Formula & Space group & Case & Method & Remark & Result & expt. \\
\hline
ScPd2CuGa2 & P-3m1 & - & r2SCAN+D3(BJ) & - & heat of formation -0.64 eV/atom & - \\
β-Mg$_2$Si & - & +2% biaxial strain in the (111) plane & N12 & without LO-TO splitting & highest-frequency Γ mode without LO–TO splitting 312 cm⁻¹ & unstrained Mg2Si (Fm-3m): highest zone-centre phonon 266.9 cm⁻¹ (300 K, infrared-active TO mode) \\
CaPbMo2O8 & I-4 & - & LDA & - & cell volume per atom 13.1 Å^3/atom & - \\
Fe$_2$As$_2$O$_7$ & C2/m & on the lattice of Fe2P2O7 & r²SCAN & without LO-TO splitting & highest-frequency Γ mode without LO–TO splitting 1004 cm⁻¹ & - \\
Ga$_2$V$_5$ZrN$_2$ & Amm2 & - & rev-vdW-DF2 & doubtful: it includes the strain energy of another functional's geometry & heat of formation -0.77 eV/atom & - \\
full-Heusler GaNi$_2$Zr & - & - & r²SCAN & - & cell volume per atom 13.9 Å^3/atom & volume 14.21 Å³/atom (diffraction) \\
AlGaMg & Imma & - & PET-OMAD-S (machine-learned potential) & without LO-TO splitting & highest-frequency Γ mode without LO–TO splitting 384 cm⁻¹ & - \\
Ru$_2$YSiP & I4mm & - & r²SCAN & without LO-TO splitting & highest-frequency Γ mode without LO–TO splitting 416 cm⁻¹ & - \\
Al2Ga2P2AsSb & Pmm2 & - & PET-MAD-S 1.6+D3(BJ) (machine-learned potential) & - & heat of formation -0.44 eV/atom & - \\
Al$_2$InScN$_4$ & R3m & +1% biaxial strain in the (0001) plane & r²SCAN & - & calculated band gap 1.98 eV & - \\
Ge4SnSSe4 & R3m & +2.25% uniaxial strain along [1-100] & r²SCAN & - & strain energy per atom 1.896 meV per atom; uniaxial stress (tension positive) 1.070 GPa & - \\
In$_3$Hg$_2$Au$_3$Te$_8$ & P$\bar{4}$ & on the lattice of Ag3Hg2In3Te8 & r²SCAN & - & nearest-neighbor distance averaged over all atoms 2.787 angstrom; average distance from the Au site to its 4 nearest neighbors 2.757 angstrom & - \\
ZrCoAs & F-43m & +2.4% biaxial strain in the (001) plane, other dimensions held & HSE06 & - & calculated minimum vertical band gap 2.414 eV; strain energy per atom 21.61 meV per atom; mean biaxial stress (tension positive) 8.754 GPa & - \\
WMoRh6 & P-6m2 & - & vdW-DF2 & - & calculated band gap 0.00 eV & - \\
ZnMgO$_2$ & Pmc2$_1$ & - & evGW0@r2SCAN & - & calculated band gap 4.64 eV & Mg0.5Zn0.5O (alloy): band gap 4.5 eV (film, metastable solid solution) \\
Zn$_2$CdMg$_2$Se$_5$ & I$\bar{4}$m2 & - & HISS & - & cell volume per atom 25.2 Å^3/atom & - \\
Zn$_4$BaGe$_2$Si & P4/mmm & - & HSE03 & - & DOS within ~0.2 eV of E$_F$ 0.165 states/eV per atom & - \\
ScCdAu4 & F-43m & - & PBEsol & - & calculated band gap 0.00 eV & - \\
InTaHf$_2$C & P4/mmm & - & SCAN & - & calculated band gap 0.00 eV & - \\
HgNaCsO$_2$ & I4mm & - & AM05 & - & average electron effective mass 0.71 m₀ & - \\
CuAuCs$_4$As$_2$ & C2/m & at 4 GPa & HSE06 & - & calculated minimum vertical band gap 1.522 eV & - \\
Pt$_3$W & Pm$\bar{3}$m & - & EAM (force field) & - & softest optical mode frequency at q = 0 (negative if unstable) 83.61 cm⁻¹ & - \\
Zn$_3$MnTe$_4$ & P$\bar{4}$2m & +0.8% biaxial strain in the (110) plane & r²SCAN & - & maximum zone-centre vibrational frequency of the computational cell 207.7 cm⁻¹; maximum atom-resolved spin moment 4.488 μ_B; strain energy per atom 1.001 meV per atom; mean biaxial stress (tension positive) 0.683 GPa & - \\
Ni$_2$YMgSi$_2$ & P$\bar{3}$m1 & - & PBEsol & - & DOS within ~0.2 eV of E$_F$ 0.506 states/eV per atom; Hill shear modulus 67.67 GPa; Young's modulus (Voigt–Reuss–Hill average) 171.1 GPa; C$_{11}$ 243.8 GPa; C$_{12}$ 84.36 GPa; C$_{13}$ 69.31 GPa & - \\
Pt$_2$Ge$_2$TeS & P2$_1$ & at 5 GPa & r²SCAN & - & a-axis lattice constant 6.042 angstrom; lattice parameter b 6.052 angstrom; lattice constant c 6.052 angstrom; mass density 10.44 g/cm^3; nearest-neighbor distance averaged over all atoms 2.443 angstrom; smallest first-neighbour distance of tellurium 2.568 angstrom & - \\
Ca$_2$KRbP$_2$ & P4mm & on the lattice of RbKCa2As2 & PET-OMat-S (machine-learned potential) & - & softest optical mode frequency at q = 0 (negative if unstable) 39.91 cm⁻¹ & - \\
VHfI$_6$ & P$\bar{3}$1m & - & revPBE0 & not the ground state & magnetization M 0.38 μB/atom & - \\
ZnPbSrO$_2$ICl & Cm & - & PBEsol & - & average electron effective mass 0.63 m₀ & - \\
LaBaNO & R3m & +1.5% biaxial strain in the (10-10) plane & TM & - & strain energy per atom 3.001 meV per atom; mean biaxial stress (tension positive) 1.899 GPa & - \\
TiSi$_3$C$_4$ & Pmm2 & - & HSE06 & - & cell volume per atom 10.9 Å^3/atom & - \\
Sn$_3$ZnSr & I4mm & - & HSE06 & - & calculated band gap 0.00 eV & - \\
TiRu2 & P-6m2 & - & HSE06 & without LO-TO splitting & highest-frequency Γ mode without LO–TO splitting 287 cm⁻¹ & - \\